| compound | system | functional | remark | result | observed |
|---|---|---|---|---|---|
| zinc-blende SiC | at 10 GPa | GGA-PBEsol | without LO-TO splitting | highest phonon wavenumber at q = 0 (without LO–TO splitting) 827 cm^-1 | SiC (3C (zinc blende), F-43m) at ambient pressure: highest zone-centre phonon = 797.5 cm⁻¹ (292 K, FTIR reflectance) |
| w-AlN | biaxial ε∥ = -0.5%, (10-10) plane | MEAM (force field) | - | atomic volume 10.4 Å³ per atom | unstrained AlN (P63mc): volume = 10.43 Å³/atom (diffraction) |